Relaxed structures from a DFT study of Cr on Ga's site in Ga2O3 (R-3c)

They can include metastable forms and reference structures, such as a clean host or a free molecule. Learned potentials proposed many of the starting structures, and made any amorphous part.

A periodic cell (CrGa31O48, charge -1), relaxed in HSE06 with forces of up to 0.15 eV/Å left:
80
Lattice="-4.9855 -8.6352 0 -9.971 0 0 -4.9855 -2.8784 -8.9624" pbc="T T T"
Ga -14.955 -8.637 -8.67
Ga -9.962 -8.645 -8.657
Ga -12.469 -4.32 -8.654
Ga -7.47 -4.311 -8.651
O -8.93 -10.022 -7.883
O -14.176 -4.518 -7.876
O -6.793 -2.732 -7.873
O -13.997 -10.067 -7.843
O -11.7 -8.751 -7.844
O -16.672 -8.749 -7.843
O -14.195 -7.09 -7.842
O -9.21 -7.061 -7.843
O -11.477 -5.767 -7.844
O -6.507 -5.766 -7.847
O -9.219 -4.446 -7.842
O -11.697 -2.755 -7.845
Ga -12.468 -7.201 -7.017
Ga -7.47 -7.201 -7.017
Ga -9.97 -2.873 -7.017
Cr -4.977 -2.875 -6.953
Ga -17.482 -10.089 -6.443
Ga -12.432 -10.097 -6.442
Ga -9.969 -5.759 -6.434
Ga -14.953 -5.722 -6.446
O -15.721 -10.205 -5.605
O -10.742 -10.167 -5.562
O -13.216 -8.52 -5.604
O -8.23 -8.504 -5.6
O -15.927 -7.189 -5.604
O -10.949 -7.191 -5.596
O -13.217 -5.896 -5.601
O -8.238 -5.892 -5.599
O -10.722 -4.197 -5.599
O -5.767 -4.224 -5.569
O -13.401 -2.884 -5.563
O -8.462 -2.879 -5.598
Ga -14.954 -8.637 -4.791
Ga -9.968 -8.631 -4.776
Ga -12.458 -4.323 -4.778
Ga -7.481 -4.323 -4.777
Ga -12.466 -7.199 -4.189
Ga -7.472 -7.199 -4.19
Ga -9.969 -2.876 -4.189
Ga -4.982 -2.878 -4.22
O -6.495 -8.637 -3.365
O -14.198 -7.324 -3.364
O -9.214 -7.319 -3.366
O -11.701 -5.627 -3.366
O -8.992 -4.322 -3.366
O -4.005 -4.315 -3.362
O -6.714 -3.008 -3.362
O -9.213 -1.309 -3.365
O -4.229 -1.313 -3.358
O -11.488 -8.626 -3.347
O -6.725 -5.637 -3.348
O -11.693 -3.004 -3.347
Ga -9.969 -5.757 -2.533
Ga -4.978 -5.754 -2.533
Ga -7.476 -1.447 -2.532
Ga -2.496 -1.437 -2.532
Ga -14.954 -8.637 -1.94
Ga -9.979 -8.639 -1.948
Ga -12.457 -4.308 -1.95
Ga -7.47 -4.328 -1.949
O -13.217 -8.774 -1.13
O -8.247 -8.765 -1.141
O -10.735 -7.069 -1.125
O -5.738 -7.068 -1.13
O -8.452 -5.768 -1.123
O -13.432 -5.744 -1.145
O -10.717 -4.442 -1.126
O -5.736 -4.45 -1.119
O -8.228 -2.767 -1.143
O -3.249 -2.75 -1.118
O -10.954 -1.438 -1.128
O -5.964 -1.445 -1.118
Ga -12.475 -7.192 -0.292
Ga -7.473 -7.213 -0.285
Ga -9.959 -2.869 -0.288
Ga -4.983 -2.881 -0.297

A periodic cell (CrGa31O48, charge -1, net moment 4 μB), relaxed in HSE06 with forces of up to 0.18 eV/Å left:
80
Lattice="-4.9855 -8.6352 0 -9.971 0 0 -4.9855 -2.8784 -8.9624" pbc="T T T"
Ga -14.954 -8.622 -8.665
Ga -9.959 -8.633 -8.66
Ga -12.46 -4.316 -8.658
Ga -7.498 -4.318 -8.665
O -8.881 -9.967 -7.892
O -14.179 -4.509 -7.879
O -6.889 -2.728 -7.898
O -14.021 -10.051 -7.84
O -11.701 -8.754 -7.847
O -16.65 -8.733 -7.833
O -14.191 -7.076 -7.838
O -9.209 -7.05 -7.845
O -11.484 -5.765 -7.844
O -6.507 -5.751 -7.839
O -9.234 -4.449 -7.845
O -11.698 -2.755 -7.839
Ga -12.464 -7.203 -7.018
Ga -7.471 -7.199 -7.017
Ga -9.969 -2.874 -7.016
Cr -4.989 -2.882 -7.036
Ga -12.457 -10.098 -6.453
Ga -17.464 -10.084 -6.432
Ga -9.968 -5.76 -6.432
Ga -14.949 -5.736 -6.426
O -15.71 -10.207 -5.6
O -10.729 -10.197 -5.615
O -13.215 -8.522 -5.605
O -8.229 -8.506 -5.598
O -15.929 -7.196 -5.598
O -10.945 -7.2 -5.602
O -13.209 -5.894 -5.599
O -8.238 -5.894 -5.597
O -10.713 -4.202 -5.593
O -8.459 -2.883 -5.592
O -5.755 -4.269 -5.51
O -13.354 -2.867 -5.504
Ga -14.953 -8.64 -4.787
Ga -9.968 -8.646 -4.789
Ga -12.443 -4.323 -4.764
Ga -7.479 -4.33 -4.766
Ga -12.462 -7.199 -4.192
Ga -7.477 -7.204 -4.187
Ga -9.963 -2.876 -4.186
Ga -4.972 -2.895 -4.226
O -11.489 -8.637 -3.363
O -6.495 -8.638 -3.366
O -14.194 -7.326 -3.367
O -9.221 -7.321 -3.373
O -11.695 -5.63 -3.366
O -8.986 -4.324 -3.362
O -6.709 -3.008 -3.355
O -9.211 -1.309 -3.362
O -4.242 -1.316 -3.367
O -6.734 -5.651 -3.326
O -3.996 -4.319 -3.35
O -11.673 -3.009 -3.322
Ga -9.966 -5.759 -2.534
Ga -4.976 -5.756 -2.537
Ga -7.477 -1.45 -2.536
Ga -2.502 -1.438 -2.546
Ga -9.988 -8.638 -1.959
Ga -14.955 -8.635 -1.939
Ga -12.456 -4.305 -1.943
Ga -7.469 -4.327 -1.941
O -8.261 -8.769 -1.169
O -13.432 -5.739 -1.155
O -13.215 -8.768 -1.126
O -10.739 -7.066 -1.129
O -5.736 -7.07 -1.122
O -8.456 -5.768 -1.119
O -10.717 -4.439 -1.121
O -5.736 -4.449 -1.115
O -8.231 -2.764 -1.14
O -3.257 -2.746 -1.119
O -10.958 -1.433 -1.123
O -5.969 -1.442 -1.121
Ga -12.471 -7.175 -0.291
Ga -7.49 -7.222 -0.297
Ga -9.962 -2.866 -0.289
Ga -4.99 -2.878 -0.297

A periodic cell (CrGa31O48, charge -1, net moment 4 μB), relaxed in HSE06 with forces of up to 0.13 eV/Å left:
80
Lattice="-4.9855 -8.6352 0 -9.971 0 0 -4.9855 -2.8784 -8.9624" pbc="T T T"
Ga -14.954 -8.636 -8.673
Ga -9.967 -8.642 -8.665
Ga -12.467 -4.317 -8.664
Ga -7.471 -4.315 -8.664
O -8.99 -10.08 -7.851
O -6.718 -2.748 -7.85
O -13.975 -10.078 -7.849
O -16.689 -8.76 -7.847
O -11.704 -8.761 -7.844
O -14.197 -7.067 -7.847
O -9.215 -7.069 -7.841
O -11.483 -5.757 -7.844
O -6.498 -5.76 -7.847
O -14.199 -4.444 -7.847
O -9.208 -4.445 -7.841
O -11.704 -2.749 -7.844
Ga -12.461 -7.197 -7.02
Ga -7.477 -7.196 -7.02
Ga -9.969 -2.88 -7.02
Cr -4.985 -2.881 -6.925
Ga -17.445 -10.072 -6.438
Ga -12.463 -10.076 -6.437
Ga -14.953 -5.762 -6.437
Ga -9.969 -5.759 -6.429
O -15.711 -10.206 -5.606
O -10.726 -10.199 -5.601
O -13.22 -8.511 -5.606
O -8.235 -8.512 -5.606
O -15.932 -7.197 -5.602
O -10.947 -7.196 -5.601
O -13.217 -5.887 -5.606
O -8.232 -5.888 -5.604
O -10.728 -4.193 -5.604
O -5.745 -4.196 -5.601
O -13.434 -2.88 -5.6
O -8.453 -2.879 -5.604
Ga -14.954 -8.637 -4.779
Ga -9.965 -8.63 -4.774
Ga -12.459 -4.326 -4.775
Ga -7.483 -4.319 -4.774
Ga -12.462 -7.2 -4.186
Ga -7.473 -7.196 -4.186
Ga -9.971 -2.877 -4.187
Ga -4.984 -2.879 -4.161
O -11.481 -8.639 -3.367
O -6.498 -8.637 -3.364
O -14.195 -7.323 -3.362
O -9.208 -7.323 -3.361
O -11.707 -5.631 -3.362
O -6.72 -5.625 -3.365
O -8.993 -4.317 -3.364
O -4.006 -4.322 -3.366
O -11.708 -3.007 -3.368
O -6.721 -3.004 -3.362
O -9.214 -1.311 -3.362
O -4.223 -1.311 -3.362
Ga -9.969 -5.758 -2.54
Ga -4.985 -5.759 -2.535
Ga -7.477 -1.438 -2.534
Ga -2.488 -1.441 -2.534
Ga -14.954 -8.637 -1.943
Ga -9.969 -8.636 -1.943
Ga -12.46 -4.32 -1.944
Ga -7.477 -4.32 -1.943
O -13.215 -8.767 -1.127
O -8.23 -8.766 -1.121
O -10.727 -7.071 -1.125
O -5.742 -7.069 -1.127
O -13.44 -5.759 -1.121
O -8.455 -5.758 -1.122
O -10.723 -4.449 -1.126
O -5.739 -4.447 -1.125
O -8.235 -2.753 -1.123
O -3.249 -2.756 -1.125
O -10.948 -1.442 -1.124
O -5.959 -1.441 -1.121
Ga -12.463 -7.199 -0.3
Ga -7.474 -7.197 -0.3
Ga -9.969 -2.879 -0.3
Ga -4.982 -2.881 -0.298

A periodic cell (CrGa31O48, charge +3), relaxed in DD-RSH-CAM:
80
Lattice="-4.9855 -8.6352 0 -9.971 0 0 -4.9855 -2.8784 -8.9624" pbc="T T T"
Ga -7.494 -4.434 -8.751
Ga -14.953 -8.635 -8.654
Ga -10.06 -8.564 -8.75
Ga -12.352 -4.276 -8.75
O -13.909 -10.086 -7.851
O -16.729 -8.813 -7.852
O -9.237 -7.087 -7.861
O -14.222 -7.004 -7.851
O -11.487 -5.728 -7.862
O -9.182 -4.458 -7.861
O -11.734 -8.787 -7.842
O -6.46 -5.771 -7.842
O -11.712 -2.71 -7.842
O -9.245 -10.226 -7.697
O -14.199 -4.148 -7.696
O -6.455 -2.894 -7.7
Ga -12.466 -7.152 -7.021
Ga -7.513 -7.224 -7.022
Ga -9.927 -2.899 -7.022
Cr -4.982 -2.878 -7.021
Ga -17.346 -10.089 -6.353
Ga -12.5 -9.981 -6.354
Ga -15.016 -5.839 -6.353
Ga -9.969 -5.758 -6.424
O -10.739 -10.257 -5.598
O -15.647 -10.214 -5.587
O -8.249 -8.551 -5.641
O -13.246 -8.453 -5.586
O -15.97 -7.248 -5.586
O -10.961 -7.198 -5.622
O -13.245 -5.857 -5.64
O -8.225 -5.9 -5.623
O -10.722 -4.18 -5.622
O -5.689 -4.177 -5.599
O -8.411 -2.873 -5.644
O -13.477 -2.842 -5.6
Ga -9.963 -8.631 -4.786
Ga -12.461 -4.328 -4.785
Ga -7.484 -4.317 -4.786
Ga -14.955 -8.637 -4.717
Ga -12.46 -7.198 -4.19
Ga -7.474 -7.195 -4.19
Ga -9.971 -2.88 -4.19
Ga -4.983 -2.879 -4.128
O -11.473 -8.638 -3.385
O -9.196 -7.334 -3.371
O -11.721 -5.636 -3.369
O -6.724 -5.619 -3.385
O -8.989 -4.302 -3.371
O -4.003 -4.331 -3.354
O -11.708 -3.015 -3.384
O -6.73 -3.003 -3.353
O -4.215 -1.304 -3.353
O -6.493 -8.638 -3.34
O -14.199 -7.326 -3.339
O -9.213 -1.306 -3.34
Ga -9.968 -5.759 -2.574
Ga -5.006 -5.767 -2.571
Ga -2.471 -1.457 -2.571
Ga -7.473 -1.417 -2.57
Ga -9.921 -8.651 -1.973
Ga -12.498 -4.354 -1.973
Ga -7.488 -4.268 -1.973
Ga -14.955 -8.636 -1.92
O -8.18 -8.772 -1.07
O -13.209 -8.732 -1.076
O -10.65 -7.083 -1.138
O -5.778 -7.081 -1.075
O -13.473 -5.803 -1.069
O -8.484 -5.685 -1.138
O -10.773 -4.511 -1.138
O -5.755 -4.439 -1.146
O -3.251 -2.773 -1.144
O -8.257 -2.702 -1.07
O -10.922 -1.466 -1.076
O -5.944 -1.433 -1.145
Ga -12.346 -7.179 -0.388
Ga -7.552 -7.107 -0.388
Ga -10.012 -2.99 -0.388
Ga -4.985 -2.881 -0.302

A periodic cell (CrGa31O48, charge +2, net moment 1 μB), relaxed in DD-RSH-CAM with forces of up to 0.17 eV/Å left:
80
Lattice="-4.9855 -8.6352 0 -9.971 0 0 -4.9855 -2.8784 -8.9624" pbc="T T T"
Ga -12.341 -4.296 -8.772
Ga -14.951 -8.665 -8.672
Ga -10.011 -8.622 -8.688
Ga -7.443 -4.323 -8.659
O -16.719 -8.787 -7.856
O -11.739 -8.754 -7.851
O -9.225 -7.072 -7.855
O -14.228 -7.028 -7.872
O -11.48 -5.736 -7.862
O -11.709 -2.726 -7.855
O -13.96 -10.088 -7.849
O -9.144 -10.118 -7.759
O -6.453 -5.763 -7.83
O -9.188 -4.448 -7.849
O -14.13 -4.212 -7.771
O -6.641 -2.762 -7.776
Ga -12.474 -7.162 -7.042
Ga -7.511 -7.211 -7.021
Ga -9.962 -2.896 -7.017
Cr -5.025 -2.76 -6.872
Ga -17.399 -10.07 -6.415
Ga -12.519 -10.033 -6.433
Ga -15.037 -5.832 -6.381
Ga -9.973 -5.753 -6.433
O -13.266 -5.839 -5.68
O -15.697 -10.212 -5.601
O -10.755 -10.202 -5.602
O -13.247 -8.478 -5.606
O -8.248 -8.529 -5.62
O -15.969 -7.242 -5.582
O -10.972 -7.187 -5.617
O -8.229 -5.889 -5.617
O -10.739 -4.187 -5.618
O -5.724 -4.153 -5.633
O -13.48 -2.862 -5.617
O -8.458 -2.873 -5.608
Ga -9.97 -8.608 -4.78
Ga -12.464 -4.334 -4.786
Ga -7.495 -4.315 -4.777
Ga -14.958 -8.656 -4.739
Ga -12.468 -7.214 -4.201
Ga -7.473 -7.206 -4.183
Ga -9.978 -2.888 -4.198
Ga -4.984 -2.884 -4.082
O -11.474 -8.645 -3.389
O -14.198 -7.327 -3.362
O -9.206 -7.337 -3.372
O -11.728 -5.641 -3.389
O -6.72 -5.622 -3.384
O -8.994 -4.315 -3.361
O -4.009 -4.338 -3.362
O -11.712 -3.014 -3.371
O -6.73 -3.009 -3.36
O -9.218 -1.316 -3.354
O -4.22 -1.313 -3.355
O -6.494 -8.652 -3.336
Ga -9.975 -5.77 -2.565
Ga -7.48 -1.426 -2.586
Ga -5.004 -5.782 -2.536
Ga -2.483 -1.457 -2.533
Ga -9.93 -8.647 -1.96
Ga -12.495 -4.35 -1.971
Ga -14.947 -8.642 -1.931
Ga -7.477 -4.31 -1.949
O -10.762 -4.519 -1.155
O -13.196 -8.756 -1.114
O -8.188 -8.779 -1.099
O -10.689 -7.09 -1.141
O -5.748 -7.078 -1.113
O -13.455 -5.79 -1.094
O -8.465 -5.741 -1.126
O -5.735 -4.451 -1.132
O -3.215 -2.763 -1.129
O -8.244 -2.736 -1.092
O -5.931 -1.454 -1.148
O -10.879 -1.455 -1.038
Ga -10.001 -3.011 -0.394
Ga -12.402 -7.19 -0.347
Ga -7.487 -7.169 -0.321
Ga -4.94 -2.895 -0.295

A periodic cell (CrGa31O48, charge +1, net moment 2 μB), relaxed in DD-RSH-CAM:
80
Lattice="-4.9855 -8.6352 0 -9.971 0 0 -4.9855 -2.8784 -8.9624" pbc="T T T"
Ga -14.954 -8.636 -8.674
Ga -9.985 -8.638 -8.676
Ga -12.453 -4.303 -8.677
Ga -7.467 -4.331 -8.676
O -13.951 -10.082 -7.85
O -16.707 -8.777 -7.85
O -14.203 -7.042 -7.851
O -9.069 -10.139 -7.809
O -11.716 -8.771 -7.842
O -9.221 -7.077 -7.845
O -6.482 -5.763 -7.843
O -11.486 -5.746 -7.846
O -9.198 -4.447 -7.844
O -14.21 -4.338 -7.804
O -6.621 -2.786 -7.808
O -11.706 -2.734 -7.843
Ga -12.459 -7.185 -7.018
Ga -7.487 -7.2 -7.017
Ga -9.96 -2.887 -7.017
Cr -4.98 -2.881 -6.95
Ga -17.42 -10.074 -6.428
Ga -12.475 -10.053 -6.427
Ga -14.968 -5.784 -6.425
Ga -9.969 -5.759 -6.431
O -15.699 -10.208 -5.604
O -10.711 -10.231 -5.628
O -13.224 -8.499 -5.604
O -8.235 -8.523 -5.615
O -15.941 -7.208 -5.602
O -10.951 -7.2 -5.606
O -13.229 -5.88 -5.616
O -8.229 -5.889 -5.607
O -10.729 -4.19 -5.608
O -5.725 -4.168 -5.628
O -13.471 -2.878 -5.629
O -8.443 -2.875 -5.615
Ga -14.954 -8.638 -4.761
Ga -9.959 -8.63 -4.775
Ga -12.46 -4.331 -4.775
Ga -7.487 -4.315 -4.775
Ga -12.461 -7.203 -4.19
Ga -7.471 -7.194 -4.19
Ga -9.974 -2.877 -4.19
Ga -4.985 -2.88 -4.126
O -11.471 -8.645 -3.38
O -6.496 -8.636 -3.36
O -14.196 -7.323 -3.359
O -9.203 -7.328 -3.362
O -11.713 -5.633 -3.362
O -6.718 -5.615 -3.379
O -8.99 -4.309 -3.363
O -4.007 -4.326 -3.363
O -11.717 -3.011 -3.378
O -6.724 -3.002 -3.36
O -9.212 -1.311 -3.36
O -4.219 -1.311 -3.361
Ga -9.969 -5.758 -2.545
Ga -4.994 -5.766 -2.534
Ga -7.478 -1.427 -2.534
Ga -2.479 -1.446 -2.534
Ga -14.954 -8.637 -1.945
Ga -9.954 -8.641 -1.948
Ga -12.472 -4.331 -1.948
Ga -7.481 -4.305 -1.947
O -13.212 -8.758 -1.121
O -8.213 -8.767 -1.1
O -10.709 -7.074 -1.127
O -5.751 -7.071 -1.122
O -13.451 -5.776 -1.1
O -8.462 -5.743 -1.125
O -10.736 -4.465 -1.127
O -5.744 -4.449 -1.125
O -3.246 -2.758 -1.125
O -8.244 -2.736 -1.099
O -10.943 -1.45 -1.119
O -5.96 -1.438 -1.124
Ga -12.434 -7.201 -0.316
Ga -7.486 -7.173 -0.315
Ga -9.987 -2.904 -0.318
Ga -4.983 -2.881 -0.293

A periodic cell (CrGa31O48, net moment 3 μB), relaxed in DD-RSH-CAM with forces of up to 0.33 eV/Å left:
80
Lattice="-4.9855 -8.6352 0 -9.971 0 0 -4.9855 -2.8784 -8.9624" pbc="T T T"
Ga -14.953 -8.636 -8.672
Ga -9.963 -8.643 -8.665
Ga -12.469 -4.32 -8.665
Ga -7.472 -4.31 -8.665
O -13.977 -10.075 -7.846
O -8.982 -10.075 -7.848
O -16.687 -8.761 -7.847
O -11.703 -8.763 -7.844
O -14.198 -7.068 -7.846
O -9.214 -7.064 -7.843
O -11.479 -5.758 -7.845
O -6.496 -5.758 -7.845
O -14.198 -4.453 -7.847
O -9.211 -4.448 -7.844
O -11.706 -2.748 -7.844
O -6.724 -2.743 -7.847
Ga -12.461 -7.197 -7.019
Ga -7.476 -7.197 -7.019
Ga -9.968 -2.881 -7.019
Cr -4.983 -2.882 -6.935
Ga -17.443 -10.07 -6.441
Ga -12.468 -10.074 -6.441
Ga -14.952 -5.764 -6.441
Ga -9.969 -5.758 -6.432
O -15.71 -10.209 -5.605
O -10.725 -10.209 -5.603
O -13.218 -8.508 -5.604
O -8.234 -8.509 -5.604
O -15.936 -7.196 -5.604
O -10.95 -7.197 -5.602
O -13.217 -5.89 -5.605
O -8.231 -5.891 -5.604
O -10.726 -4.191 -5.603
O -5.738 -4.189 -5.604
O -13.445 -2.879 -5.603
O -8.457 -2.88 -5.604
Ga -14.955 -8.637 -4.778
Ga -9.968 -8.632 -4.775
Ga -12.459 -4.323 -4.775
Ga -7.481 -4.321 -4.775
Ga -12.461 -7.199 -4.188
Ga -7.472 -7.196 -4.188
Ga -9.97 -2.878 -4.188
Ga -4.982 -2.879 -4.153
O -11.478 -8.638 -3.365
O -6.494 -8.636 -3.364
O -14.196 -7.326 -3.364
O -9.211 -7.326 -3.365
O -11.707 -5.625 -3.363
O -6.721 -5.622 -3.365
O -8.987 -4.319 -3.364
O -4.001 -4.322 -3.362
O -11.706 -3.009 -3.365
O -6.722 -3.008 -3.363
O -9.214 -1.307 -3.363
O -4.225 -1.306 -3.362
Ga -9.968 -5.759 -2.537
Ga -4.984 -5.762 -2.533
Ga -7.478 -1.439 -2.533
Ga -2.487 -1.44 -2.533
Ga -14.955 -8.636 -1.943
Ga -9.971 -8.635 -1.944
Ga -12.46 -4.318 -1.944
Ga -7.476 -4.321 -1.944
O -13.214 -8.77 -1.126
O -8.234 -8.769 -1.125
O -10.73 -7.067 -1.123
O -5.741 -7.067 -1.126
O -13.442 -5.756 -1.124
O -8.457 -5.762 -1.123
O -5.738 -4.452 -1.124
O -10.721 -4.45 -1.124
O -8.233 -2.753 -1.125
O -3.248 -2.751 -1.122
O -10.952 -1.443 -1.125
O -5.965 -1.441 -1.123
Ga -12.467 -7.197 -0.295
Ga -7.475 -7.202 -0.295
Ga -9.966 -2.877 -0.295
Ga -4.984 -2.88 -0.297

A periodic cell (CrGa31O48, charge -1), relaxed in DD-RSH-CAM:
80
Lattice="-4.9855 -8.6352 0 -9.971 0 0 -4.9855 -2.8784 -8.9624" pbc="T T T"
Ga -14.954 -8.636 -8.672
Ga -9.958 -8.637 -8.663
Ga -12.469 -4.329 -8.661
Ga -7.479 -4.309 -8.658
O -8.917 -10.002 -7.883
O -14.173 -4.542 -7.883
O -6.82 -2.729 -7.879
O -14.003 -10.064 -7.843
O -11.695 -8.757 -7.843
O -16.666 -8.743 -7.843
O -14.193 -7.097 -7.843
O -9.207 -7.057 -7.842
O -11.476 -5.77 -7.843
O -6.507 -5.759 -7.847
O -9.224 -4.446 -7.841
O -11.704 -2.76 -7.843
Ga -12.469 -7.205 -7.014
Ga -7.466 -7.2 -7.015
Ga -9.972 -2.869 -7.014
Cr -4.972 -2.871 -6.972
Ga -14.95 -5.733 -6.45
Ga -17.473 -10.081 -6.444
Ga -12.44 -10.097 -6.445
Ga -9.969 -5.759 -6.436
O -15.718 -10.206 -5.602
O -10.742 -10.166 -5.56
O -13.214 -8.519 -5.602
O -8.233 -8.503 -5.599
O -15.929 -7.192 -5.601
O -10.949 -7.191 -5.598
O -13.214 -5.892 -5.6
O -8.237 -5.892 -5.6
O -10.723 -4.196 -5.6
O -5.762 -4.232 -5.565
O -13.396 -2.873 -5.552
O -8.461 -2.883 -5.597
Ga -14.953 -8.638 -4.787
Ga -9.971 -8.628 -4.768
Ga -12.456 -4.319 -4.77
Ga -7.479 -4.326 -4.771
Ga -12.465 -7.198 -4.193
Ga -7.473 -7.199 -4.193
Ga -9.969 -2.876 -4.193
Ga -4.983 -2.878 -4.219
O -6.495 -8.635 -3.366
O -14.197 -7.324 -3.364
O -9.214 -7.318 -3.367
O -11.7 -5.626 -3.367
O -8.991 -4.324 -3.369
O -4.003 -4.315 -3.362
O -6.717 -3.009 -3.361
O -9.213 -1.309 -3.364
O -4.23 -1.31 -3.358
O -11.491 -8.626 -3.344
O -6.723 -5.639 -3.345
O -11.691 -3.003 -3.342
Ga -9.969 -5.757 -2.53
Ga -4.976 -5.755 -2.53
Ga -7.477 -1.448 -2.53
Ga -2.496 -1.435 -2.528
Ga -9.981 -8.638 -1.952
Ga -12.455 -4.308 -1.954
Ga -7.47 -4.331 -1.954
Ga -14.955 -8.638 -1.944
O -8.225 -2.771 -1.151
O -13.218 -8.772 -1.124
O -8.252 -8.766 -1.149
O -10.738 -7.068 -1.125
O -5.737 -7.069 -1.124
O -8.453 -5.771 -1.124
O -13.432 -5.743 -1.149
O -5.735 -4.45 -1.12
O -10.716 -4.442 -1.127
O -3.25 -2.751 -1.118
O -10.954 -1.439 -1.124
O -5.966 -1.445 -1.118
Ga -12.475 -7.186 -0.286
Ga -7.48 -7.218 -0.283
Ga -9.952 -2.874 -0.286
Ga -4.983 -2.881 -0.292

A periodic cell (CrGa31O48, charge -1, net moment 4 μB), relaxed in DD-RSH-CAM with forces of up to 0.21 eV/Å left:
80
Lattice="-4.9855 -8.6352 0 -9.971 0 0 -4.9855 -2.8784 -8.9624" pbc="T T T"
Ga -14.961 -8.623 -8.667
Ga -9.96 -8.633 -8.665
Ga -12.457 -4.325 -8.668
Ga -7.505 -4.313 -8.672
O -8.894 -9.985 -7.888
O -14.168 -4.528 -7.885
O -6.92 -2.72 -7.903
O -14.033 -10.044 -7.838
O -11.699 -8.757 -7.846
O -16.66 -8.735 -7.834
O -14.191 -7.084 -7.84
O -9.207 -7.054 -7.843
O -11.481 -5.769 -7.843
O -6.506 -5.746 -7.841
O -9.24 -4.451 -7.845
O -11.705 -2.76 -7.837
Ga -12.466 -7.205 -7.015
Ga -7.467 -7.197 -7.013
Ga -9.97 -2.87 -7.013
Cr -4.984 -2.885 -7.038
Ga -12.462 -10.095 -6.457
Ga -17.46 -10.083 -6.429
Ga -9.967 -5.76 -6.436
Ga -14.944 -5.745 -6.436
O -15.708 -10.207 -5.596
O -10.735 -10.187 -5.603
O -13.213 -8.518 -5.602
O -8.231 -8.502 -5.599
O -15.928 -7.195 -5.597
O -10.946 -7.197 -5.602
O -13.206 -5.892 -5.597
O -8.233 -5.89 -5.601
O -10.711 -4.2 -5.594
O -8.459 -2.884 -5.592
O -5.746 -4.25 -5.543
O -13.334 -2.853 -5.473
Ga -14.951 -8.639 -4.783
Ga -9.971 -8.641 -4.78
Ga -12.438 -4.321 -4.753
Ga -7.471 -4.327 -4.769
Ga -12.462 -7.198 -4.195
Ga -7.477 -7.201 -4.193
Ga -9.961 -2.876 -4.189
Ga -4.965 -2.89 -4.231
O -11.492 -8.635 -3.357
O -6.493 -8.635 -3.367
O -14.194 -7.326 -3.365
O -9.22 -7.317 -3.375
O -11.695 -5.629 -3.365
O -8.983 -4.325 -3.367
O -6.706 -3.011 -3.361
O -9.21 -1.308 -3.361
O -4.242 -1.311 -3.365
O -6.725 -5.646 -3.337
O -3.995 -4.32 -3.348
O -11.668 -3.009 -3.312
Ga -9.965 -5.757 -2.529
Ga -4.973 -5.757 -2.53
Ga -7.477 -1.453 -2.534
Ga -2.501 -1.435 -2.54
Ga -9.99 -8.638 -1.965
Ga -7.468 -4.332 -1.953
Ga -14.955 -8.637 -1.945
Ga -12.456 -4.307 -1.945
O -8.266 -8.77 -1.176
O -13.432 -5.742 -1.151
O -8.226 -2.769 -1.15
O -13.217 -8.77 -1.122
O -10.742 -7.067 -1.13
O -5.738 -7.072 -1.119
O -8.457 -5.77 -1.123
O -5.737 -4.452 -1.116
O -10.717 -4.44 -1.12
O -3.256 -2.746 -1.116
O -10.957 -1.432 -1.118
O -5.97 -1.445 -1.12
Ga -12.472 -7.179 -0.282
Ga -7.5 -7.224 -0.293
Ga -9.954 -2.868 -0.288
Ga -4.991 -2.882 -0.292

A periodic cell (CrGa31O48, charge -1, net moment 2 μB), relaxed in DD-RSH-CAM:
80
Lattice="-4.9855 -8.6352 0 -9.971 0 0 -4.9855 -2.8784 -8.9624" pbc="T T T"
Ga -14.954 -8.636 -8.676
Ga -9.964 -8.643 -8.667
Ga -12.47 -4.319 -8.667
Ga -7.471 -4.31 -8.667
O -8.986 -10.074 -7.851
O -13.979 -10.076 -7.848
O -16.686 -8.758 -7.845
O -11.703 -8.761 -7.843
O -14.197 -7.071 -7.846
O -9.214 -7.067 -7.844
O -11.482 -5.758 -7.847
O -6.498 -5.759 -7.847
O -14.196 -4.451 -7.847
O -9.209 -4.445 -7.843
O -11.704 -2.75 -7.844
O -6.722 -2.747 -7.848
Ga -12.46 -7.196 -7.017
Ga -7.478 -7.196 -7.017
Ga -9.968 -2.881 -7.018
Cr -4.983 -2.881 -6.922
Ga -17.444 -10.07 -6.444
Ga -12.468 -10.076 -6.443
Ga -14.951 -5.765 -6.443
Ga -9.969 -5.759 -6.434
O -15.711 -10.207 -5.607
O -10.727 -10.204 -5.602
O -13.219 -8.511 -5.607
O -8.234 -8.512 -5.606
O -15.932 -7.196 -5.603
O -10.947 -7.197 -5.601
O -13.218 -5.888 -5.605
O -8.232 -5.888 -5.605
O -10.728 -4.193 -5.605
O -5.741 -4.194 -5.603
O -13.439 -2.879 -5.602
O -8.454 -2.879 -5.603
Ga -14.954 -8.637 -4.776
Ga -9.965 -8.632 -4.773
Ga -12.459 -4.325 -4.774
Ga -7.482 -4.32 -4.773
Ga -12.462 -7.199 -4.191
Ga -7.474 -7.196 -4.191
Ga -9.971 -2.878 -4.191
Ga -4.984 -2.879 -4.153
O -11.48 -8.639 -3.368
O -6.497 -8.636 -3.366
O -14.196 -7.324 -3.363
O -9.21 -7.323 -3.362
O -11.707 -5.628 -3.362
O -6.72 -5.624 -3.366
O -8.991 -4.318 -3.366
O -4.004 -4.322 -3.365
O -11.708 -3.007 -3.367
O -6.722 -3.006 -3.36
O -9.215 -1.31 -3.364
O -4.225 -1.309 -3.361
Ga -9.969 -5.757 -2.535
Ga -4.984 -5.761 -2.532
Ga -7.479 -1.437 -2.532
Ga -2.487 -1.439 -2.532
Ga -14.954 -8.637 -1.945
Ga -9.97 -8.636 -1.945
Ga -12.459 -4.319 -1.945
Ga -7.477 -4.322 -1.945
O -13.214 -8.767 -1.127
O -8.233 -8.767 -1.124
O -10.731 -7.07 -1.123
O -5.742 -7.069 -1.127
O -13.44 -5.756 -1.122
O -8.453 -5.762 -1.12
O -10.721 -4.447 -1.124
O -5.738 -4.45 -1.124
O -8.233 -2.754 -1.125
O -3.248 -2.753 -1.124
O -10.949 -1.443 -1.124
O -5.963 -1.441 -1.12
Ga -12.468 -7.197 -0.292
Ga -7.472 -7.203 -0.292
Ga -9.965 -2.876 -0.293
Ga -4.983 -2.881 -0.294
